Relaxed structures from a DFT study of interstitial Pd in PbSe (Fm-3m)

They can include metastable forms and reference structures, such as a clean host or a free molecule. Learned potentials proposed many of the starting structures, and made any amorphous part.

A periodic cell (Pb27PdSe27, charge +1, net moment 1 μB), relaxed in HSE06:
55
Lattice="9.2109 0 -9.2109 0 9.2109 -9.2109 9.2109 9.2109 0" pbc="T T T"
Pb 9.192 6.178 -15.371
Se 12.188 12.333 -15.447
Pb 15.333 18.382 -15.365
Se 9.214 9.232 -15.339
Se 15.31 15.355 -15.291
Pd 13.826 13.355 -13.807
Se 9.273 6.16 -12.274
Pb 9.179 9.176 -12.297
Se 12.297 9.181 -12.273
Se 6.162 9.284 -12.261
Se 9.193 12.305 -12.272
Se 12.344 15.355 -12.323
Pb 12.267 18.382 -12.301
Pb 6.2 6.232 -12.223
Se 15.465 12.336 -12.168
Pb 12.084 12.079 -12.096
Se 12.294 6.155 -9.256
Pb 6.136 3.08 -9.183
Se 9.22 3.103 -9.203
Pb 3.051 6.177 -9.23
Se 6.149 6.157 -9.151
Pb 9.204 6.156 -9.218
Pb 15.356 6.179 -9.208
Se 3.084 9.229 -9.21
Pb 6.125 9.175 -9.243
Se 9.224 9.242 -9.2
Pb 12.26 9.171 -9.208
Se 15.364 9.232 -9.191
Pb 18.405 9.222 -9.228
Se 6.15 12.302 -9.229
Pb 9.203 12.295 -9.219
Se 12.289 12.3 -9.185
Se 9.22 15.38 -9.203
Pb 6.328 12.079 -6.336
Pb 9.176 3.081 -6.154
Se 3.043 6.169 -6.168
Pb 12.211 6.221 -6.21
Pb 3.038 9.207 -6.174
Pb 9.214 9.172 -6.162
Pb 3.074 3.076 -6.138
Se 6.109 3.092 -6.097
Pb 6.112 6.12 -6.128
Se 9.166 6.158 -6.13
Se 6.15 9.181 -6.127
Se 12.283 9.277 -6.141
Se 9.238 12.303 -6.135
Pb 0.028 3.081 -3.075
Se 3.115 3.092 -3.103
Pb 6.121 3.079 -3.09
Pb 3.084 6.121 -3.098
Pb 9.214 6.18 -3.066
Pb 6.143 9.211 -3.067
Se 9.233 9.235 -3.06
Se 6.185 6.174 -3.027
Pb 3.057 3.08 -0.036

A periodic cell (Pb27PdSe27), relaxed in HSE06:
55
Lattice="9.2109 0 -9.2109 0 9.2109 -9.2109 9.2109 9.2109 0" pbc="T T T"
Se 9.212 9.204 -15.352
Se 12.267 12.244 -15.371
Pb 9.219 12.272 -15.35
Se 15.375 15.361 -15.371
Pb 15.355 18.417 -15.358
Pd 13.798 13.829 -13.812
Se 9.261 6.141 -12.277
Se 12.277 9.149 -12.277
Pb 9.213 9.211 -12.284
Pb 15.357 9.219 -12.276
Se 6.145 9.269 -12.28
Se 15.369 12.248 -12.27
Se 9.155 12.274 -12.28
Se 12.26 15.371 -12.257
Pb 6.243 6.26 -12.181
Pb 12.174 12.177 -12.172
Se 12.277 6.14 -9.262
Se 6.143 12.273 -9.267
Se 9.212 3.076 -9.213
Se 6.146 6.14 -9.165
Pb 9.209 6.139 -9.212
Se 3.071 9.205 -9.211
Pb 6.138 9.211 -9.209
Se 9.213 9.213 -9.211
Pb 12.281 9.21 -9.212
Se 15.355 9.205 -9.214
Pb 3.075 12.273 -9.204
Pb 9.21 12.27 -9.208
Se 12.279 12.274 -9.153
Pb 15.352 12.273 -9.218
Se 9.211 15.353 -9.212
Pb 12.274 15.354 -9.21
Se 6.162 3.038 -6.162
Se 3.059 6.158 -6.155
Pb 12.173 6.259 -6.248
Pb 6.243 12.183 -6.237
Pb 3.089 3.094 -6.123
Pb 6.127 6.119 -6.129
Se 9.162 6.139 -6.147
Se 6.147 9.148 -6.147
Pb 3.067 9.215 -6.146
Pb 9.209 9.211 -6.142
Se 12.281 9.27 -6.145
Se 9.271 12.273 -6.145
Pb 9.213 15.353 -6.149
Se 3.051 3.042 -3.051
Pb 6.125 3.095 -3.086
Pb 3.082 6.121 -3.085
Pb 9.21 6.146 -3.063
Se 6.156 6.158 -3.058
Se 9.209 9.206 -3.069
Pb 12.277 9.207 -3.068
Pb 9.205 12.273 -3.073
Pb 0.001 0.004 -0.001
Pb 6.15 6.145 -0.004

A periodic cell (Pb27PdSe27, charge +2), relaxed in DD-RSH-CAM with forces of up to 0.11 eV/Å left:
55
Lattice="9.2109 0 -9.2109 0 9.2109 -9.2109 9.2109 9.2109 0" pbc="T T T"
Se 12.115 12.351 -15.517
Pb 9.21 6.232 -15.364
Pb 12.256 9.235 -15.378
Pb 15.338 18.362 -15.36
Se 9.223 9.251 -15.348
Se 15.345 15.419 -15.334
Pd 13.817 12.632 -13.817
Se 9.25 6.141 -12.277
Pb 6.132 6.197 -12.293
Pb 12.294 6.188 -12.298
Pb 9.166 9.129 -12.278
Pb 15.355 9.246 -12.277
Se 6.141 9.293 -12.28
Se 9.223 12.303 -12.275
Se 12.3 15.42 -12.286
Pb 12.273 18.363 -12.296
Se 12.25 9.261 -12.24
Se 15.521 12.367 -12.115
Pb 11.991 12.103 -11.989
Pb 6.142 9.13 -9.257
Se 9.214 3.095 -9.208
Se 6.145 6.139 -9.174
Se 12.29 6.136 -9.237
Pb 3.058 6.233 -9.212
Pb 9.209 6.176 -9.213
Pb 15.359 6.235 -9.214
Pb 12.255 9.125 -9.185
Se 3.075 9.248 -9.2
Se 9.215 9.251 -9.207
Se 15.355 9.252 -9.212
Se 6.147 12.301 -9.2
Pb 9.212 12.292 -9.211
Se 12.279 12.3 -9.218
Se 9.216 15.349 -9.206
Pb 6.143 3.085 -9.146
Pb 6.436 12.102 -6.43
Se 3.056 6.191 -6.155
Pb 9.237 9.125 -6.166
Se 6.183 9.261 -6.173
Pb 3.092 3.079 -6.119
Pb 9.143 3.084 -6.142
Se 9.185 6.138 -6.133
Pb 6.124 6.188 -6.129
Pb 12.286 6.186 -6.135
Se 12.29 9.274 -6.134
Se 9.208 12.303 -6.146
Se 6.043 3.168 -6.046
Se 3.17 3.167 -3.166
Pb 0.067 3.085 -3.069
Pb 6.117 3.095 -3.097
Pb 9.209 6.234 -3.061
Se 9.211 9.254 -3.067
Se 6.168 6.209 -3.044
Pb 3.067 3.085 -0.068
Pb 9.199 9.202 -0.011

A periodic cell (Pb27PdSe27, charge +1, net moment 1 μB), relaxed in DD-RSH-CAM:
55
Lattice="9.2109 0 -9.2109 0 9.2109 -9.2109 9.2109 9.2109 0" pbc="T T T"
Pb 9.191 6.178 -15.371
Se 12.186 12.325 -15.448
Pb 15.334 18.385 -15.365
Se 9.213 9.232 -15.34
Se 15.317 15.361 -15.298
Pd 13.826 13.354 -13.807
Se 9.27 6.158 -12.274
Pb 9.181 9.179 -12.297
Se 12.295 9.18 -12.272
Pb 15.353 9.216 -12.278
Se 6.162 9.279 -12.262
Se 9.191 12.305 -12.272
Se 12.336 15.361 -12.316
Pb 12.267 18.385 -12.3
Pb 6.2 6.23 -12.223
Se 15.467 12.328 -12.167
Pb 12.086 12.086 -12.098
Se 12.294 6.153 -9.254
Pb 6.138 3.078 -9.184
Se 9.22 3.103 -9.203
Se 6.149 6.155 -9.154
Pb 9.205 6.159 -9.217
Pb 15.356 6.179 -9.206
Se 3.083 9.229 -9.21
Pb 6.125 9.177 -9.241
Se 9.223 9.242 -9.201
Pb 12.261 9.174 -9.209
Se 15.364 9.232 -9.192
Pb 18.406 9.221 -9.227
Se 6.151 12.302 -9.23
Pb 9.204 12.295 -9.218
Se 12.287 12.3 -9.185
Se 9.22 15.379 -9.204
Pb 12.263 15.388 -9.231
Pb 6.326 12.085 -6.335
Pb 9.178 3.079 -6.154
Se 3.045 6.167 -6.167
Pb 12.211 6.219 -6.21
Pb 3.04 9.211 -6.172
Pb 9.214 9.175 -6.161
Pb 3.075 3.076 -6.138
Se 6.109 3.092 -6.098
Pb 6.111 6.122 -6.127
Se 9.168 6.156 -6.13
Se 6.151 9.179 -6.129
Se 12.282 9.272 -6.142
Se 9.239 12.303 -6.137
Pb 0.027 3.079 -3.074
Se 3.115 3.092 -3.103
Pb 6.12 3.079 -3.09
Pb 3.086 6.122 -3.099
Pb 9.216 6.181 -3.066
Se 9.231 9.235 -3.06
Se 6.183 6.172 -3.029
Pb 3.056 3.077 -0.034

A periodic cell (Pb27PdSe27), relaxed in DD-RSH-CAM:
55
Lattice="9.2109 0 -9.2109 0 9.2109 -9.2109 9.2109 9.2109 0" pbc="T T T"
Se 9.212 9.204 -15.352
Pb 12.277 9.217 -15.358
Se 12.263 12.24 -15.375
Pb 9.221 12.271 -15.352
Se 15.379 15.365 -15.375
Pb 15.356 18.414 -15.359
Pd 13.797 13.828 -13.812
Se 9.257 6.141 -12.277
Pb 9.213 9.211 -12.284
Se 12.276 9.152 -12.277
Pb 15.359 9.221 -12.275
Se 6.145 9.267 -12.279
Se 15.373 12.244 -12.266
Se 9.157 12.274 -12.28
Pb 9.212 15.359 -12.273
Se 12.257 15.375 -12.253
Pb 12.276 18.415 -12.278
Pb 6.24 6.257 -12.184
Pb 12.177 12.18 -12.175
Se 12.277 6.141 -9.258
Se 6.143 12.273 -9.264
Se 9.212 3.076 -9.213
Se 6.146 6.14 -9.168
Pb 9.209 6.139 -9.212
Se 3.071 9.205 -9.211
Pb 6.139 9.211 -9.209
Se 9.213 9.212 -9.211
Pb 12.281 9.21 -9.212
Se 15.354 9.205 -9.214
Pb 3.074 12.272 -9.202
Pb 9.21 12.27 -9.208
Se 12.279 12.273 -9.156
Pb 15.353 12.272 -9.22
Pb 6.152 15.357 -9.211
Se 9.211 15.354 -9.213
Pb 12.273 15.356 -9.213
Se 6.162 3.037 -6.162
Se 3.058 6.158 -6.155
Pb 12.176 6.255 -6.245
Pb 6.24 12.187 -6.234
Pb 9.21 15.355 -6.151
Pb 3.089 3.094 -6.123
Pb 6.126 6.119 -6.129
Se 9.165 6.139 -6.147
Se 6.147 9.15 -6.148
Pb 9.209 9.211 -6.142
Se 12.28 9.268 -6.145
Se 9.268 12.273 -6.145
Se 3.051 3.041 -3.051
Pb 6.125 3.095 -3.086
Pb 3.083 6.121 -3.086
Se 6.156 6.159 -3.057
Se 9.209 9.206 -3.07
Pb 9.203 12.272 -3.071
Pb 0.001 0.004 -0.001
